DFT results

We ran Boltzmann equation in the hybrid HSE06, with K's mass set to 133 on CuGdKO3 [C2/m, #12] (temperature: 300, mass of: K, mass: 133.0) and found that its mean relative phonon linewidth at 300 K (BTE, HSE06, one element's mass changed) is 2.35 %, its relative coherence contribution to the lattice thermal conductivity at 300 K (BTE, HSE06, mass of one element modified) is 7.02 %, its four-phonon scattering fraction for heat-carrying phonons at 300 K (BTE, HSE06, one element's mass changed) is 9.1 % and its Λ_50% of κ_L accumulation (300 K, BTE, HSE06, one element's mass changed) is 27.2 nm.

We ran r2SCAN on Th2Zn17-type Al2Fe15Sm2 and found that its B_0 is 121 GPa.

When Al6CuRu5 [Immm, #71] is calculated with r2SCAN with the coupling to phonons, the Sommerfeld coefficient γ (r2SCAN, SOC-corrected where applicable) is 12.53 mJ/(mol K²).

When calcium monophosphide (CaP) [Fm-3m, #225] is calculated with r2SCAN, the density is 2.35 g/cm³, the energy relative to competing phases is 463 meV atom⁻¹, the cohesive energy is 3.57 eV atom⁻¹ and the density of states at the Fermi energy is 1.05 per eV per atom.

We ran r2SCAN+rVV10 with the gap of HSE06, with independent particles on O5PaV [Pbcm, #57] and found that its extinction coefficient k of the film at 365 nm is 0.20 and its refractive index n of the film at 365 nm is 2.80.

We ran PBEsol on AgTi2 [I4/mmm, #139] and found that its electron-phonon resistivity at 300 K along the direction of highest conductivity is 19.19 μΩ cm, its ρ_max/ρ_min over crystal directions is 1.49, its electron-phonon resistivity at 77 K in the Ziman approximation is 3.78 μΩ cm, its temperature coefficient of the phonon-limited resistivity at 300 K is 0.367 % per K, its electron momentum relaxation time at 300 K (Drude model) is 12.4 fs and its plasma frequency (PBEsol) is 4.00 eV.

When FeMo2O8Tl [P-3, #147] is calculated with derived from Berry phases for the Born charges (r2SCAN+U), the max. principal BEC of Mo is 4.66 e.

We ran r2SCAN on Au4HfLi [C2/m, #12] and found that its elastic shear modulus is 38 GPa and its E is 103 GPa.

When IrMg3O6 [R-3, #148] is calculated with Boltzmann equation in r2SCAN (remark: without scattering by spins), the r2SCAN Boltzmann-transport lattice thermal conductivity anisotropy (highest/lowest direction) at 300 K is 1.09, the 300 K lattice thermal conductivity (LTC) in the lowest-κ direction from r2SCAN Boltzmann transport calculations is 5.12 W/mK and the lattice thermal conductivity (κ_xx + κ_yy + κ_zz)/3 at 300 K in r2SCAN is 5.43 W/mK.

We ran r2SCAN on ThNi2B2 [I4/mmm] and found that its elastic shear modulus is 70 GPa and its E is 184 GPa.

We ran r2SCAN on cubic spinel O4V2Zn and found that its B_0 is 197 GPa.

We ran r2SCAN on a (201) slab of Au2Si2Y5 [Cmce, #64] and found that its work function φ is 3.43 eV.

We ran r2SCAN on Co7W [P-6m2, #187] and found that its elastic shear modulus is 98 GPa and its E is 257 GPa.

When monoclinic arsenic(III) selenide [P2_1/c, #14] is calculated with r2SCAN+rVV10, the r2SCAN-BTE phonon thermal conductivity at 300 K, maximised over all directions is 3.29 W/mK.

When Cr5O14Sr5 [R-3m, #166] is calculated with harmonic phonons in HSE06 (as a correction to r2SCAN's), the HSE06 highest zone-center phonon frequency without the non-analytical correction is 912 cm-1, the largest imaginary phonon frequency (HSE06, given as negative, 0 if none) is -574 cm-1, the lowest ω_opt(Γ) from HSE06 (< 0 if imaginary) is -119 cm-1, the lowest phonon frequency at cell-doubling wavevectors (HSE06, negative if imaginary) is -574 cm-1 and the maximum phonon frequency (HSE06) is 962 cm-1.

When PtSiTh [P-6m2, #187] is calculated with r2SCAN, the average volume per atom is 21.3 Å^3/atom.

When the (010) surface of Co7Ni2 [Cmcm] is calculated with r2SCAN, the surface energy γ is 2.42 J m-2.

We ran harmonic phonons in HSE06 (as a correction to r2SCAN's) on rutile TiO2 [P42/mnm] (element: Ti) and found that its lowest ω_opt(Γ) from HSE06 (< 0 if imaginary) is 75 cm-1, its HSE06 highest zone-center phonon frequency without the non-analytical correction is 828 cm-1, its lowest phonon frequency at cell-doubling wavevectors (HSE06, negative if imaginary) is 47 cm-1 and its maximum phonon frequency (HSE06) is 835 cm-1. As measured, it has a highest zone-centre phonon of 826 cm⁻¹ (rutile, Raman).

When Bi5Cd2In [Cm, #8] is calculated with r2SCAN+rVV10, with independent particles, the extinction coefficient k of the film at 193 nm is 1.93 and the refractive index n of the film at 193 nm is 0.49.

We ran r2SCAN on Au6Ca2Ge3 [P-62m, #189] and found that its density is 10.79 g/cm³, its energy relative to competing phases is 26 meV atom⁻¹, its cohesive energy is 3.73 eV atom⁻¹ and its density of states at the Fermi energy is 0.40 per eV per atom.

When B2C6Ca [Fmm2, #42] is calculated with r2SCAN, the ΔH_f is -0.21 eV atom⁻¹.

We ran r2SCAN+rVV10 on Ga2Mg3Se6 [R3, #146] and found that its ΔH_f is -1.07 eV atom⁻¹.

When RbCaSb [P4/nmm] is calculated with r2SCAN, the κ_L along a at 300 K (BTE, r2SCAN) is 1.69 W/mK, the lattice thermal conductivity along the b axis at 300 K (BTE, r2SCAN) is 1.69 W/mK, the c-axis lattice thermal conductivity at 300 K from the Boltzmann transport equation with r2SCAN is 0.93 W/mK, the phonon MFP at 50% of cumulative κ_L at 300 K from the Boltzmann transport equation with r2SCAN is 11.0 nm, the direction-averaged phonon thermal conductivity of the isotopically pure crystal at 300 K from the Boltzmann transport equation with r2SCAN is 1.46 W/mK and the four-phonon contribution to the total scattering rate of heat-carrying phonons at 300 K (BTE, r2SCAN) is 16.7 %.

When a (010) slab of MoTa [Cmmm, #65] is calculated with r2SCAN, the surface energy γ is 2.72 J m-2.

We ran r2SCAN+rVV10 on a (210) slab of BiHg8 [I4/mmm, #139] (remark: perhaps lowered by a distortion) and found that its surface energy γ is 0.39 J m-2.

When Al2CaN6Si2Sr [P1, #1] is calculated with rev-vdW-DF2, the average volume per atom is 12.1 Å^3/atom.

We ran r2SCAN+DMFT at 600 K with a fixed double counting on Hf2Mn3Ta [P6_3/mmc, #194] and found that its change in resistivity ρ on lowering the assumed scattering rate from Γ to Γ/10 is 49 %.

When BaO6SiTe [P312, #149] is calculated with HSE06, the theoretical smallest valence-to-conduction band separation at the same k-point is 5.65 eV, the density is 5.17 g/cm³ and the energy relative to competing phases is 24 meV atom⁻¹.

We ran r2SCAN on Pr2W2C3 [C2/m] and found that its average volume per atom is 16.2 Å^3/atom.

We ran HSE06 on chalcopyrite CuGaS2 [I-42d] and found that its maximum phonon frequency ω_max at Γ (HSE06, no NAC) is 364 cm-1, its HSE06 differential Raman cross section per unit volume of the most intense peak between 150 and 450 cm⁻¹ is 2008.7 10⁻⁹ per cm and steradian, its total Raman scattering efficiency in the 150–450 cm⁻¹ range (HSE06, LO modes excluded) is 3077.6 10⁻⁹ per cm and steradian, its area of the most intense Raman band in the 150–450 cm⁻¹ range as a percentage of the full-spectrum area (HSE06) is 64 % and its Raman shift of the strongest line from 150 to 450 cm⁻¹ calculated with HSE06 is 309 cm-1. When it is measured, the highest zone-centre phonon is 372 cm⁻¹ (chalcopyrite, Raman spectroscopy).

When tetragonal barium titanium oxide [P4mm, #99] is calculated with HSE06, of the electrons alone, at long wavelengths, the Δn is 0.114 and the optical index n is 2.216. Measurements on BaTiO3 (P4mm) find a size of the birefringence of 0.056 (single crystal, at 546 nm, 298 K) and a refractive index of 2.4 (perovskite).

When ScNi4Sn [F-43m] is calculated with r2SCAN, the lowest principal value of ρ_e-ph at 300 K from the r2SCAN functional is 51.65 μΩ cm.